Simulation summary

When Rb2In2(Te4O10)(TeO3)2 [P-1] is calculated with r2SCAN+D4, the lattice constant a is 5.770 Å, the lattice constant b is 7.587 Å, the lattice constant c is 11.161 Å, the cell angle α is 79.52 degrees, the cell angle β is 89.36 degrees and the cell angle γ is 70.40 degrees. When RuIn3 [P42/mnm] (structure relaxed at the r²SCAN level) is calculated with G0W0 from PBE, the theoretical band gap is 0.46 eV. We ran RPBE on Fe3Al2Si4 [Cmcm] and found that its spin moment of Fe is 0.00 μB. When cerium tetraboride [P4/mbm] is calculated with PET-OMATPES (a learned potential that was trained on r2SCAN), at its own relaxed structure and not DFT's, the volume is 10.5 Å³/atom. Experimentally, CeB4 (P4/mbm) has a volume of 10.62 Å³/atom (diffraction). We ran r2SCANh on paraelectric antimony sulfoiodide and found that its energy of formation is -0.36 eV/atom. As measured, SbSI (phase not stated) has a formation enthalpy of -25.4 kcal/mol (vapour pressure measurement). We ran LDA on LuFe2O4 [R-3m] and found that its volume is 11.3 Å³/atom. Experimentally, it has a volume of 12.34 Å³/atom (diffraction). When rock-salt NbC [Fm-3m] is calculated with LAK, the lattice constant a is 4.510 Å. Measurements on it find a = 4.47 Å (face centered cubic). We ran PBE+U on pyrite-type manganese ditelluride and found that its lattice constant a is 7.069 Å. In the lab, it shows a = 6.952 Å (pyrite type). When L12 FeNi3 [Pm-3m] is calculated with PBE+D3, the volume is 10.8 Å³/atom. Experimentally, it has a volume of 11.14 Å³/atom (diffraction). We ran PBE+D3 on bismuthinite (bismuth(III) sulfide) and found that its isotropic shear modulus is 22.5 GPa, its isotropic Young's modulus is 57.1 GPa, its isotropic Poisson's ratio is 0.269, its elastic constant C11 is 56.9 GPa, its elastic constant C12 is 26.3 GPa and its elastic constant C13 is 22.9 GPa. Experimentally, it has a Young's modulus of 41.5 GPa. When BaLa2In2Se7 [Pbam] is calculated with HSE06, the lattice constant a is 12.209 Å, the lattice constant b is 13.036 Å and the lattice constant c is 4.210 Å. When monoclinic strontium aluminate is calculated with PBE0, the lattice constant a is 5.162 Å, the lattice constant b is 8.825 Å, the lattice constant c is 8.462 Å and the cell angle β is 93.55 degrees. When it is measured, a = 8.447, b = 8.816, c = 5.163 Å (diffraction, on the paper's own axes). We ran LAK on Nb4AlC3 MAX phase and found that its energy of formation is -0.60 eV/atom. When osmium [P63/mmc] is calculated with rVV10, the isotropic shear modulus is 248 GPa, the isotropic Young's modulus is 611 GPa, the isotropic Poisson's ratio is 0.229, the elastic constant C11 is 695 GPa, the elastic constant C12 is 208 GPa and the elastic constant C13 is 202 GPa. Measurements on Os (P63/mmc) find a shear modulus of 275.2 GPa (single crystal, Hill average of measured single-crystal constants), a Young's modulus of 675.2 GPa (single crystal, Hill average of measured single-crystal constants), a Poisson's ratio of 0.25 (hcp), a C11 of 749.5 GPa (single crystal, 300 K), a C12 of 229.9 GPa (single crystal, 300 K) and a C13 of 217.8 GPa (single crystal, 300 K). We ran PBEsol, Reuss's bound at 300 K, on the crystal relaxed again in that on diamond (carbon) and found that its bulk modulus is 435 GPa. Experimentally, it has a bulk modulus of 443 GPa (diamond, polycrystal, CVD diamond). When fluorite calcium fluoride (structure relaxed at the r²SCAN level) is calculated with RPA, the bulk modulus is 89 GPa. As measured, it has a bulk modulus of 82.7 GPa (cubic, single crystal). We ran optB86b-vdW on 1T-nickel ditelluride [P-3m1] and found that its volume is 22.6 Å³/atom. When it is measured, the volume is 22.94 Å³/atom (diffraction). When FeB-type TiSi [Pnma] is calculated with revTPSS, the lattice constant a is 6.461 Å, the lattice constant b is 3.623 Å and the lattice constant c is 4.975 Å. In experiments on it, a = 6.55, b = 3.64, c = 4.99 Å (published cell of synthetic TiSi, on the paper's own axes). When chromium(II) orthosilicate [Fddd] is calculated with r2SCAN0, the spin moment of Cr is 3.06 μB. We ran RPBE on 2H-tin disulfide [P-3m1] (remark: it relaxed far from the starting structure; from a calculation that gave no moduli) and found that its elastic constant C11 is 84.0 GPa, its elastic constant C12 is 20.6 GPa, its elastic constant C13 is 0.3 GPa, its elastic constant C33 is 1.4 GPa, its elastic constant C44 is 0.2 GPa and its elastic constant C66 is 31.7 GPa. As measured, it has a C33 of 39 GPa (2H (also labelled 1T), trigonal berndtite, single crystal, 295 K, rho*v_L^2 from time-domain Brillouin scattering velocity). When rutile titanium dioxide is calculated with r2SCANh, the lattice constant a is 4.580 Å and the lattice constant c is 2.948 Å. Measurements on TiO2 (P42/mnm) find a = 4.59, c = 2.96 Å (powder, X-ray diffraction). When In4(P2S6)3 [P21/c] (after r2SCAN+rVV10 structural relaxation) is calculated with r2SCANh, the theoretical band gap is 2.56 eV. When BiMg2VO6 [Pnma] is calculated with HSE06, the electronic permittivity is 3.55. We ran r2SCAN+D4 on rock-salt CaSe [Fm-3m] and found that its lattice constant a is 5.917 Å. As measured, CaSe (Fm-3m) has a = 5.924 Å.